DFT results

At the r2SCAN level, Mn1 Pt5 Sb1 (space group P4/mmm) (remark: without LO-TO splitting) shows a highest zone-center phonon of 203 cm-1.

At the r2SCAN level, alpha-Ta₂C (shear strain of +3.38% between the [11̄00] and [0001] directions) shows a refractive index at 589 nm of 3.550 and a refractive index at 193 nm of 2.113.

According to PBEsol+DMFT, TaMnPd2 (space group I4/mmm) (remark: not the ground state) has a largest lasting moment of a d shell in the paramagnet of 2.789 μB and a largest instantaneous moment of a d shell of 3.133 μB.

At the MS2 level, Pt4 S6 Se4 Sn1 (space group P3m1) (at 0.5 GPa) shows a calculated band gap of 0.34 eV.

According to PBEsol, Pr2Zr2O5S2 (space group I4/mmm) (at 7.5 GPa) has a volume of 16.2 Å³/atom.

At the LDA level, S4 Se3 Te1 Zr4 (space group P3m1) shows a density of states within about 0.4 eV of the Fermi level of 0.214 states/eV per atom.

According to HSE12, C₈H₁₈N₂Te₄ (space group C2/m) ((100)-plane biaxial strain: +0.75%) has a calculated smallest direct gap of 1.979 eV and a hole mass (harmonic mean over directions) of 0.991 m_e.

At the PBEsol+DMFT level, Cl8 Hg2 Pd1 Rb2 (space group C2/m) shows a largest lasting moment of a d shell in the paramagnet of 0.011 μB and a largest instantaneous moment of a d shell of 0.807 μB.

At the HISS level, HfPdMn (space group I4mm) shows a calculated band gap of 0.00 eV.

According to r2SCAN, Zn3NbAu4 (space group P4/mmm) has a volume of 16.1 Å³/atom.

At the HSE06 level, cubic KNbO₃ (+1% [001] uniaxial strain) shows a calculated smallest direct gap of 3.531 eV, a median energy of the optical transitions of 7.192 eV, an energy relative to the unstrained cell of 1.405 meV/atom and a uniaxial stress, positive in tension of 3.878 GPa.

At the SCAN+rVV10 level, B2 Fe3 U1 (space group P6/mmm) ((0001)-plane biaxial strain: +3%) shows a calculated band gap of 0.00 eV.

At the HSE06 level, Ge3 Si4 Sn1 (space group Amm2) (at 1 GPa) shows a calculated smallest direct gap of 0.749 eV.

At the BEEF-vdW level, Fe1 Ru5 Sn6 (space group C2/m) shows a formation energy of -0.01 eV/atom.

According to LDA, rhombohedral BiFeO3 (space group R3c) (+2.25% shear strain between [1-100] and [0001]) has a magnetic moment of 0.00 μB/atom. Measurements on BiFeO3 (perovskite) find a saturation moment per atom of 0.01 μB (in a saturating field, 5 K, weak ferromagnetism of canted antiferromagnet, epitaxial film, SQUID magnetometry).

According to HSE12, In1 Y2 Zn1 (space group Imm2) has a density of states within about 0.2 eV of the Fermi level of 0.472 states/eV per atom and a mean Fermi velocity of 4.044 10⁵ m/s.

According to PBEsol, C1 N1 V1 W1 (space group P3m1) has a volume of 9.5 Å³/atom.

According to PET-MAD-S 1.6 (machine-learned potential), Ca1 Ga3 Zn1 (space group I4̄m2) has a volume of 19.1 Å³/atom.

According to LDA, As3 In4 P1 Rb4 (space group P1) (remark: doubtful: it includes the strain energy of another functional's geometry) has a formation energy of -0.42 eV/atom.

At the PET-MAD-S 1.6 (machine-learned potential) level, Ga2 In2 S1 Se3 (space group Fmm2) shows a volume of 25.5 Å³/atom.

At the sX-LDA level, C₄H₈N₂OS (space group P2₁/c) shows a calculated smallest direct gap of 3.873 eV.

According to r2SCAN, Ir1 Ru2 Ti3 (space group I4/mmm) (67% unlike-species pairs, I4/mmm ordering) has a density of states within about 0.4 eV of the Fermi level of 0.869 states/eV per atom and an energy relative to the P4/mmm order of -7.735 meV/atom.

At the r2SCAN level, Cu2 Se4 Zn1 Zr1 (space group Fmm2) shows a volume of 23.1 Å³/atom.

According to LDA, In2 Mg3 O6 (space group R3m) has an electron effective mass of 0.28 m_e.

According to r2SCAN, In2 Rh1 (space group Fm3̄m) has a density of states within about 0.2 eV of the Fermi level of 0.492 states/eV per atom, a mean Fermi velocity of 8.927 10⁵ m/s, a shear modulus (Hill average) of 31.63 GPa, a Young's modulus (Hill average) of 86.36 GPa, an elastic constant C11 of 148.8 GPa and an elastic constant C12 of 85.62 GPa.

At the PET-OMat-S (machine-learned potential) level, Hg1 Pb1 S3 Se1 Zn2 (space group Cm) shows a lowest optical phonon at the zone centre (negative if imaginary) of 15.75 cm⁻¹.

At the PBEsol level, Ba3 Ge4 (space group Immm) (at 6 GPa) shows a volume of 26.3 Å³/atom. Measurements on Ba3 Ge4 (Cmmm) at ambient pressure find a volume of 31.12 Å³/atom (diffraction).

According to TPSS, Hf2 In1 P1 (space group P6₃/mmc) (remark: doubtful: it includes the strain energy of another functional's geometry) has a formation energy of -0.78 eV/atom.

At the r2SCAN level, Ge3 Se2 Sn2 Te3 (space group Imm2) (-1.5% [001] uniaxial strain) shows a longest distance from Ge to its first shell of neighbours of 3.507 Å and a mean transverse strain of 0.305 %.

According to vdW-DF2, Co1 Se2 Zn1 (space group P4̄m2) has a largest spin moment on one atom of 2.086 μB.

At the r2SCAN level, F3 Lu1 (space group Pmmn) (cell parameters taken from LaF₃) (remark: doubtful: it relaxed to a cell whose proportions differ from the given one's by over 8%) shows a hole mass (harmonic mean over directions) of 2.335 m_e.

At the PBEsol level, Cr1 Rh1 (space group Amm2) shows an elastic Debye temperature of 482.9 K.